As measured, SiO2 (P6222) has a volume of 13.23 Å³/atom (diffraction). At the DFT (PBEsol) level, SiO2 in P6222 shows a V/N of 13.7 Å³ per atom.
At the rev-vdW-DF2 level, SnBi2Sb2Te7 in P3m1 (+0.8% biaxial strain in the (0001) plane) shows a (0001) out-of-plane strain of -0.889 %.
According to DFT (LDA), a sheet of WReS3Se (+3% uniaxial strain in its plane, at right angles to a shortest lattice vector) has a density of electronic states g(E) within roughly 0.2 eV on either side of the Fermi level of 0.525 states/eV per atom.
In experiments on Na2O (Fm-3m), the volume is 14.25 Å³/atom (diffraction). According to PET-OMat-S (machine-learned potential), Na$_{2}$O in Pn-3m, cubic has a V/N of 21.5 Å³ per atom.
When unstrained CrAgS2 (R3m) is measured, the volume is 18.11 Å³/atom (diffraction). At the DFT (PBEsol) level, CrAgS$_{2}$ in R3m, rhombohedral (+0.75% uniaxial strain along [1-100]) shows a V/N of 17.5 Å³ per atom.
At the PBE+U level, Gd3Ni6Ga2 in Im-3m shows a heat of formation of -0.50 eV/atom.
According to DFT (r2SCAN), AlYO$_{3}$ in R-3c, rhombohedral has a harmonic mean of the directional hole effective masses of 0.959 m₀.
According to CHGNet 0.3.0 (machine-learned potential), NbGe in F-43m (remark: without LO-TO splitting) has a top zone-centre optical mode of 211 cm^-1.